As measured, Ba2CuF6 (Cmce) has a volume of 15.09 Å³/atom (diffraction). At the r2SCAN+U+rVV10 level, barium copper fluoride (Ba2CuF6) (Cmce) shows an average volume per atom of 14.8 Å³ per atom.
According to r2SCAN, a L10 FeNi(101) slab (remark: on (101), nearest to Fe) has a r2SCAN E_act for surface dissociation of CO2 (gas-phase initial state) of 0.074 eV.
At the r2SCAN+rVV10 level, RbAlH2 (Cmcm) shows a net spin moment of 0.00 μB/atom.
Experiment gives Mg0.75Cd0.25Te (alloy, F-43m) a band gap of 2.8 eV (film). According to HSE06, ordered Mg0.75Cd0.25Te (P-4m2) has a theoretical minimum direct band gap of 2.77 eV and a theoretical energy gap including spin-orbit interaction of 2.49 eV.